HISS run on Y3Zn2Si4 (C2/m), neutral Zn-on-Si antisite (next to 1 Si and 2 Zn), 27-atom cell finished: DOS near EF (about ±0.4 eV) = 0.280 states/eV per atom
PBEsol run on TiCo₄Pt (F4̄3m) finished: DOS near EF (about ±0.4 eV) = 1.300 states/eV per atom, spin polarization ratio near the Fermi energy = -59.58 %, largest local magnetic moment (spin contribution) = 1.478 Bohr magnetons
r2SCAN+SOC run on Pd₁₂AuIn₃ (P4/mmm), neutral indium monovacancy (V_In) (site 1 of 2), supercell of 32 atoms finished: DOS near EF (about ±0.4 eV) = 0.854 states/eV per atom
PBEsol run on CoAl12 (Im-3) finished: DOS near EF (about ±0.4 eV) = 0.402 states/eV per atom
PBEsol run on Ba₂YHfO₆ (Fm3̄m) (remark: doubtful: a missing or small moment may come from starting with too little spin, or none) finished: DOS near EF (about ±0.4 eV) = 0.801 states/eV per atom
WC run on Fe₄Pt₃Pd (P4/mmm) finished: DOS near EF (about ±0.4 eV) = 0.717 states/eV per atom, spin polarization ratio near the Fermi energy = -43.08 %, largest local magnetic moment (spin contribution) = 2.918 Bohr magnetons
HSE06 run on hexagonal Cr₂N, substitutional iron on the chromium site (Fe_Cr), 16.7% Fe doping (remark: doubtful: the cell isn't fully relaxed) finished: DOS near EF (about ±0.4 eV) = 0.285 states/eV per atom, spin polarization ratio near the Fermi energy = 30.28 %, net spin magnetisation per cell = 17 Bohr magnetons, largest local magnetic moment (spin contribution) = 3.177 Bohr magnetons
PBEsol run on Be₄Sn₄P₄Bi₃Sb (P1) finished: DOS near EF (about ±0.4 eV) = 0.079 states/eV per atom, ΔH_mix relative to BeSnPBi (Cc) and BeSnPSb (Cc) = 1.088 meV atom⁻¹
r2SCAN run on IrRh (P4/mmm), neutral rhodium monovacancy (V_Rh), supercell of 32 atoms finished: DOS near EF (about ±0.4 eV) = 1.153 states/eV per atom
r2SCAN run on Pd₃Bi₂S₂ (I2₁3), neutral bismuth monovacancy (V_Bi), supercell of 28 atoms finished: DOS near EF (about ±0.4 eV) = 0.278 states/eV per atom
r2SCAN run on MgCuIn₄ (I4/mcm), substitutional gold on the copper site (Au_Cu), on 1 of 4 sublattice sites finished: DOS near EF (about ±0.4 eV) = 0.278 states/eV per atom
WC run on Co₂FeSi (Fm3̄m) finished: DOS near EF (about ±0.4 eV) = 1.114 states/eV per atom, spin polarization ratio near the Fermi energy = -67.50 %, largest local magnetic moment (spin contribution) = 2.712 Bohr magnetons; vs observed: ordered moment 2.6 μB (L2_1 full Heusler, for Fe, 300 K, XMCD at L2)